Computed values

Crystal; lab value; Method; Elastic constant C12 [GPa]; Elastic constant C44 [GPa]; Largest spin moment on one atom [μB]; Poisson's ratio (Hill average); Longitudinal speed of sound in a polycrystal [km/s]; Transverse speed of sound in a polycrystal [km/s]
Ni; C12 153 GPa (fcc, 300 K), C44 125 GPa (single crystal, 300 K), ordered moment 0.6 μB (for Ni, reduced to saturation at 0 K), Poisson's ratio 0.31 (fcc), longitudinal speed of sound 6040 m/s (298 K), transverse speed of sound 2.96 km/s (polycrystal, 293 K); PBEsol; 183.3; 146.4; 0.591; 0.297; 6.267; 3.365